Formula; Space group; System; experiment; Functional; Remark; Result
rhombohedral ordered Ni2Ge0.5Si0.5; R-3m, rhombohedral; -; -; PBE; doubtful: the cell's symmetry or starting geometry may have kept it from a lower structure; density of states within about 0.2 eV of the Fermi energy 0.676 states/eV per atom
tetragonal TaZnSrO4; I4mm, tetragonal; in the SrZnRuO4 lattice; -; PBEsol; -; calculated Eg 0.00 eV
hexagonal PdLaCd; P-62m, hexagonal; -; -; PBEsol; -; mean atomic volume 23.0 A^3/atom
PdSnSb2; R3m; -; -; LDA; -; "density of states within about 0.2 eV of the Fermi energy 0.420 states/eV per atom; avg. Fermi velocity vF 6.978 10⁵ m/s"
orthorhombic Cs2Se3; Cmc21, orthorhombic; -; -; PBEsol; -; calculated minimum direct band gap 0.839 eV
zinc blende SiC; -; +3.6% strain along the [110] axis, no transverse cell relaxation; -; PBEsol+D3(BJ); -; "strain energy Es 19.96 meV/atom; stress along the uniaxial loading direction (positive for tension) 16.70 GPa"
Heusler InCo2Fe; Fm-3m, cubic; biaxially strained by -1.5% in the (001) plane; unstrained InCo2Fe (Fm-3m): volume = 11.67 Å³/atom (diffraction); PET-OMat-S (machine-learned potential); -; mean atomic volume 13.2 A^3/atom
monoclinic ordered GaAs0.5Sb0.5; Cm, monoclinic; -; GaAs0.5Sb0.5 (alloy, F-43m): band gap = 0.81 eV; PBE; -; calculated Eg 0.00 eV
cubic Pt3Fe5; Im-3m, cubic; -; -; PBE; -; heat of formation -0.04 eV per atom
monoclinic TiSiC2; Cm, monoclinic; biaxially strained by -2.4% in the (001) plane; -; PBE; doubtful; electron effective mass 1.68 m_e
β-cristobalite SiO2; Fd-3m, cubic; biaxially strained by +1% in the (111) plane; unstrained SiO2 (phase not stated): band gap = 9.0 eV (indirect); GW (G₀W₀@PBE); -; calculated Eg 8.43 eV
Sr2HfTaO6; P4/mcc; -; -; PBEsol; -; density of states within about 0.4 eV of the Fermi energy 0.223 states/eV per atom